| crystal | space group | case | theory | remark | result | lab value |
|---|---|---|---|---|---|---|
| Ga4BiSb3 | #215 | - | MS2 | - | theoretical band gap 0.00 eV | - |
| arsenopyrite-type FeSbS | - | - | DD-r²SCANH | - | theoretical band gap 1.07 eV | - |
| TiNbCo4Al2 | Pmm2 | - | r2SCAN meta-GGA | - | electron-phonon coupling constant λ 0.393; electrons' mean free path at 300 K 2.329 nm | - |
| NiCu2Zn | #123 | - | vdW-DF-C09 | - | density of states within about 0.2 eV of the Fermi level 0.276 states/eV per atom | - |
| ZnAgIn | #129 | - | r2SCAN meta-GGA | - | density of states within about 0.2 eV of the Fermi level 0.254 states/eV per atom; Drude plasma energy (mean over directions) 7.287 eV; Drude plasma energy (in the basal plane) 7.776 eV; Drude plasma energy (along c) 6.194 eV; resistivity times mean free path, ρλ (mean over directions) 11.49 10⁻¹⁶ Ω m²; resistivity times mean free path, ρλ (in the basal plane) 10.14 10⁻¹⁶ Ω m² | - |
| Mn2CoAl3 | #123 | - | r2SCAN meta-GGA | - | lattice constant a 2.778 Å; lattice constant c 9.904 Å; density 5.426 g/cm³; mean distance to the nearest neighbour 2.533 Å | - |
| NaLiIn2Te4 | #82 | - | LDA (VWN) | - | theoretical smallest direct gap 1.239 eV | - |
| Ge3Al5 | #65 | - | DFT-LDA | - | volume 16.6 Å³/atom | - |
| AuIn2 | Fm-3m | -1.6% uniaxial strain along [111] | HISS | without LO-TO splitting | highest zone-center phonon frequency 129 cm-1 | - |
| AlGa2PAs2 | #119 | - | DFT (PBEsol) | - | bulk modulus 75 GPa | - |
| VMn2 | #139 | - | DFT (PBEsol) | - | density of states within about 0.2 eV of the Fermi level 1.144 states/eV per atom; mean Fermi velocity 3.157 10⁵ m/s; shear modulus (Hill average) 123.5 GPa; Young's modulus (Hill average) 322.3 GPa; elastic constant C11 491.2 GPa; elastic constant C12 171.2 GPa | - |
| CoIrNi4Cu2 | #139 | - | PET-OMat-S (machine-learned potential) | - | transverse speed of sound in a polycrystal 2.821 km/s; elastic Debye temperature 414.9 K | - |
| zinc blende BeO | - | - | DFT (PBEsol) | - | volume 6.9 Å³/atom | BeO (P63mc): volume 6.90 Å³/atom (diffraction) |
| ordered LiCl0.5Br0.5 | #115 | at 2 GPa | r2SCAN meta-GGA | - | volume 21.0 Å³/atom | - |
| ordered Sc0.5Al0.5N | #115 | +2% biaxial strain in the (001) plane, other dimensions held | GW (G0W0 from HSE06) | - | theoretical smallest direct gap 4.682 eV | - |
| Be2Ti | #191 | - | DFT-LDA | - | volume 10.9 Å³/atom | - |
| zinc blende MgTe | - | - | r2SCAN meta-GGA | without LO-TO splitting | highest zone-center phonon frequency 238 cm-1 | MgTe (phase not stated): zone-centre TO phonon 235 cm⁻¹ (300 K, Raman spectroscopy) |
| SrAl2B2O7 | #155 | - | DFT-LDA | doubtful: it includes the strain energy of another functional's geometry | formation energy -3.14 eV/atom | - |
| MnNi4 | #87 | - | DFT (PBEsol) | - | net magnetic moment 1.11 μB/atom | Ni0.8Mn0.2 (alloy): saturation moment per atom 0.43 μB (96 K, at elevated temperature, not extrapolated to 0 K, magnetization) |
| TiCu3 | #221 | - | EAM (force field) | without LO-TO splitting | highest zone-center phonon frequency 294 cm-1 | - |
| VW | #164 | 3 + 3 superlattice | PET-OMAD-S (machine-learned potential) | - | volume 14.4 Å³/atom | - |
| SnSi5 | #36 | - | HSE06 hybrid DFT | - | theoretical band gap 0.82 eV | - |
| Nb5Ni | #65 | +1% biaxial strain in the (001) plane | HSE06 hybrid DFT | - | density of states within about 0.2 eV of the Fermi level 0.712 states/eV per atom; energy relative to the unstrained cell 3.391 meV/atom; mean in-plane stress, positive in tension 3.191 GPa | - |
| HfMg | #129 | - | r2SCAN meta-GGA | - | resistivity times mean free path, ρλ (in the basal plane) 17.18 10⁻¹⁶ Ω m²; resistivity times mean free path, ρλ (along c) 43.45 10⁻¹⁶ Ω m² | - |